DFT results

At the LDA level, AlB2-type ScB2 in P6/mmm (+1.6% biaxial strain in the (0001) plane) shows an average DOS within approximately ±0.2 eV of the Fermi level of 0.302 states/eV per atom, an average band velocity magnitude at EF of 6.011 10⁵ m/s, a strain energy per atom of 8.349 meV per atom and an average in-plane stress (tensile positive) of 8.486 GPa. According to PET-OMat-S (machine-learned potential), Ba2BiNbO6 in R-3 (-1% biaxial strain in the (0001) plane) has a volume of 16.2 Å3/atom. According to r²SCAN+D3(BJ)-ATM, laitakarite (Bi4Se3) (-1.5% uniaxial strain along [1-100]) has a volume of 30.7 Å3/atom. When unstrained Bi4Se3 (R-3m) is measured, the volume is 30.08 Å³/atom (diffraction). According to HISS, SrErIr4 in F-43m has a highest spin moment of any atom of 2.992 Bohr magnetons. At the PET-OMat-S (machine-learned potential) level, SnAg in P2_1/m, #11 (remark: without LO-TO splitting) shows an ω_max(Γ) of 141 cm⁻¹. At the HSE06 level, Al3AgP2Se2 in P-4m2, #115 shows a calculated lowest direct bandgap of 2.251 eV. According to PET-OMat-S (machine-learned potential), NbFePbSrO6 in F-43m, #216 (remark: not the ground state; doubtful: the cell and its end members may not have kept one structure) has a mixing energy relative to Sr2FeNbO6 and Pb2FeNbO6 in the Fm-3m structure of -0.014 meV per atom. At the MVS level, TaWMo2S8 in P3m1 (+0.5% biaxial strain in the (0001) plane) shows a calculated band-gap energy of 0.00 eV. According to PBEsol, TiW2Ta in Imm2, #44 (on the lattice of TaW2Mo) has an average DOS within approximately ±0.2 eV of the Fermi level of 0.898 states/eV per atom and an average band velocity magnitude at EF of 4.324 10⁵ m/s. According to LDA, chalcopyrite copper gallium diselenide has a volume of 20.8 Å3/atom. In experiments on it, the volume is 21.76 Å³/atom (293 K, diffraction). According to AM05, PtPdSr2O6 in P312, #149 has a calculated band-gap energy of 1.27 eV. At the PET-MAD-S 1.6+D3(BJ) (machine-learned potential) level, thiophosphoryl fluoride in Pmn2_1, #31 shows an enthalpy of formation of -2.16 eV/atom. According to r²SCAN+SOC, BaSrPdZn in R3m has an enthalpy of formation of -0.47 eV/atom. According to r2SCAN, Si4C3Ge in I-42m, #121 (at 7.5 GPa) has a volume of 12.0 Å3/atom. At the HSE12s level, rhombohedral lanthanum ferrite in R-3c, #167 shows a highest spin moment of any atom of 4.297 Bohr magnetons. As measured, LaFeO3 (Pnma) has an ordered moment of 3.77 μB (powder, for Fe, time-of-flight neutron diffraction). At the r2SCAN level, Ti2Sn in Cmmm shows an enthalpy of formation of -0.33 eV/atom. At the OFR2 level, PtLaAs in I4_1md, #109 (+1.5% biaxial strain in the (110) plane) shows a volume of 22.6 Å3/atom. According to r2SCAN, Ti2V2CN in Imm2 has a theoretical density of 5.162 g cm⁻³, an average nearest-neighbor distance ⟨dNN⟩ of 1.984 Å, a cell parameter a of 3.910 Å, a lattice parameter b of 4.280 Å, a cell length c of 8.599 Å and a mean bond length between the V site and its 3 nearest neighbours of 1.964 Å. At the HSE06 level, ZnCd5Te2S2Se2 in Cm, #8 shows an avg. distance from S to its 4 NNs of 2.541 Å and an avg. distance from Te to its 4 NNs of 2.788 Å. At the r2SCAN level, AlGa6La in P4/mmm, #123 shows a cell parameter a of 4.669 Å, a cell length c of 7.331 Å, a theoretical density of 6.072 g cm⁻³ and an average nearest-neighbor distance ⟨dNN⟩ of 2.655 Å. At the PET-OMAD-S (machine-learned potential) level, ScLa3O in Pm-3m, #221 shows a volume of 26.1 Å3/atom. According to HSE06, GaAlBaPo4 in I222, #23 has a volume of 38.2 Å3/atom. At the r2SCAN level, Ni5V in C2/m, #12 (+0.5% uniaxial strain along [001]) shows a longest Ni–neighbour distance in the first coordination sphere of 2.504 Å. At the r2SCAN level, wurtzite beryllium sulfide in P6_3mc, #186 (at 8 GPa) shows a (V − V0)/V0 of -6.985 %.